Crystal; Symmetry; Theory; High-frequency relative permittivity; Frequency of the lowest Γ-point optical mode [1/cm]; Wavenumber of the highest vibrational mode at the Brillouin zone center with TO–LO splitting [1/cm]; experiment
calcium nitride; R32, No. 155; r2SCAN meta-GGA; 6.25; 153; 500; -
Mg2NbN3; I4/m, No. 87; r2SCAN meta-GGA; 4.59; 106; 951; -
MgSiO3; C2/m; r2SCAN meta-GGA; 2.81; 155; 1173; MgSiO3 (Pbca): electronic permittivity = 2.69 (along b, 60 K, polarised infrared reflectance)
TiO2; I-42d; r2SCAN meta-GGA; 4.03; 16; 987; TiO2 (rutile, P42/mnm): electronic permittivity = 7.3 (square of refractive index)